Benchmark for Ag2Zr(SeO3)2F2 (Cmce)

Volume. Calculations give 14.08 Å³/atom with DFT (r2SCAN) and 14.59 Å³/atom with hybrid DFT (HSE06). In the lab it is 13.97 Å³/atom (293 K, diffraction).

Band gap. Calculations give 3.75 eV with hybrid DFT (HSE06) and 2.54 eV with DFT (r2SCAN). Experiment gives 3.12 eV (powder, 295 K, diffuse reflectance).